DFT results

Formula	Symmetry	System	Functional	V/N [Å³ per atom]	observed
CoNiCu	P3m1	-	MACE-MPA-0 (machine-learned potential)	11.3	-
inverse perovskite Sc3InN	-	-	DFT (PBEsol)	17.3	volume = 17.60 Å³/atom (diffraction)
SnGeSi4	No. 156	-1.5% uniaxial strain along [1-100]	MACE-MPA-0 (machine-learned potential)	23.1	-
ZnCdTe2	No. 123	-	r2SCAN meta-GGA	26.1	-
Cd4HgTe5	I-4	+1% biaxial strain in the (001) plane	DFT (PBEsol)	34.4	-
alpha-calcium	-	-	r²SCAN+D4	42.8	volume = 43.63 Å³/atom (299 K, diffraction)
PrCr2B2	No. 70	-	DFT (PBE)	14.2	-
L12 AuAg3	No. 221	-	PET-OMAD-S (machine-learned potential)	16.6	-
TaVS5	I4mm	at 1 GPa	DFT (PBEsol)	30.5	-
rock-salt HfN	Fm-3m	-	LAK	11.8	volume = 11.53 Å³/atom (diffraction)
GaScBN3	No. 156	-	DFT (PBE)	10.8	-
L10 CoPt	-	-	DFT (PBE)	13.5	volume = 13.34 Å³/atom (diffraction)